{"compound": "Cd3SiO5", "space_group": "P4/nmm", "method": "HSE06", "computed band gap [eV]": 2.54}
{"compound": "PtZn", "space_group": "Pm-3m", "method": "PBE", "computed band gap [eV]": 0.00}
{"compound": "Be4Al5B11O28", "space_group": "P1", "method": "DD-r²SCANH", "computed band gap [eV]": 11.05}
{"compound": "tetragonal Y2BiO2", "space_group": "I4/mmm", "method": "r2SCAN", "computed band gap [eV]": 0.00, "experiment": "band gap = 0 eV (a metal, no gap)"}
{"compound": "GaAlWO6", "space_group": "P312", "method": "HSE06", "computed band gap [eV]": 3.62}
{"compound": "orthorhombic CsGaH2", "space_group": "Pnma", "method": "HSE06", "computed band gap [eV]": 1.94}
{"compound": "orthorhombic Ca2Si", "space_group": "Pnma", "method": "r2SCAN", "computed band gap [eV]": 0.53, "experiment": "band gap = 0.9 eV (298 K)"}
{"compound": "Na3AuS2", "space_group": "R-3c", "method": "r2SCAN", "computed band gap [eV]": 2.85}
{"compound": "witherite (BaCO3)", "space_group": "Pnma", "method": "HSE06", "computed band gap [eV]": 6.28}
{"compound": "vacancy-ordered double perovskite Cs2HfCl6", "method": "HSE06", "computed band gap [eV]": 5.53, "experiment": "optical gap = 5.6 eV (powder, photoluminescence excitation maximum of the intrinsic 375 nm emission)"}
{"compound": "tetragonal WO3", "space_group": "P4/ncc", "method": "HSE06", "computed band gap [eV]": 2.37, "experiment": "WO3 (P21/c): band gap = 2.6 eV (bulk)"}
{"compound": "orthorhombic Li2ZnCl4", "space_group": "Cmmm", "method": "evGW0", "computed band gap [eV]": 7.59}
{"compound": "triclinic PbTi2SnO6", "space_group": "P1", "method": "HSE06", "computed band gap [eV]": 2.54}
{"compound": "monoclinic RbBa3(N3)Te3", "space_group": "P2/m", "method": "HSE06", "computed band gap [eV]": 2.49}
{"compound": "orthorhombic LiYTiO4", "space_group": "Pnma", "method": "DD-r²SCANH with spin-orbit coupling", "computed band gap [eV]": 7.41}
{"compound": "hexagonal CsLuSe2", "space_group": "P6_3/mmc", "method": "HSE06", "computed band gap [eV]": 2.66}
{"compound": "scheelite LiYF4", "method": "HSE06", "computed band gap [eV]": 10.33, "experiment": "band gap = 10.3 eV (scheelite, single crystal)"}
{"compound": "monoclinic PtS6Cl2", "space_group": "P2_1/c", "method": "HSE06", "computed band gap [eV]": 2.82}
{"compound": "Ge2TeS3", "space_group": "C2", "method": "HSE06", "computed band gap [eV]": 2.34}
{"compound": "monoclinic LiAl3O(BO4)(BO3)", "space_group": "P2_1/m", "method": "DD-r²SCANH", "computed band gap [eV]": 10.45}
{"compound": "orthorhombic KCl3", "space_group": "Pnnm", "method": "DD-r²SCANH", "computed band gap [eV]": 5.53}
{"compound": "monoclinic ZrSe2S", "space_group": "P2_1/m", "method": "r²SCAN+rVV10", "computed band gap [eV]": 0.79}
{"compound": "Zn3S2F2", "space_group": "I-4m2", "method": "HSE06", "computed band gap [eV]": 3.69}
{"compound": "monoclinic RbBiO2", "space_group": "C2/c", "method": "HSE06", "computed band gap [eV]": 3.05}
{"compound": "monoclinic NiCuZn", "space_group": "C2/m", "method": "r2SCAN", "computed band gap [eV]": 0.00}
{"compound": "trigonal YAcUO6", "space_group": "P3m1", "method": "r2SCAN", "computed band gap [eV]": 1.70}
{"compound": "K2Re3Se6", "space_group": "C2/c", "method": "HSE06", "computed band gap [eV]": 1.95}
{"compound": "Hg2P3Cl", "space_group": "C2/c", "method": "HSE06", "computed band gap [eV]": 1.73}
{"compound": "orthorhombic PdGaCl5", "space_group": "Pnna", "method": "HSE06", "computed band gap [eV]": 2.80}
{"compound": "CsCd4P3", "space_group": "P4/mmm", "method": "HSE06", "computed band gap [eV]": 1.20}
{"compound": "hexagonal WB2P4", "space_group": "P6_3mc", "method": "HSE06 with spin-orbit coupling", "computed band gap [eV]": 0.00}
{"compound": "LiRaPt2Al2", "space_group": "P63/mmc", "method": "r²SCAN+rVV10", "computed band gap [eV]": 0.00}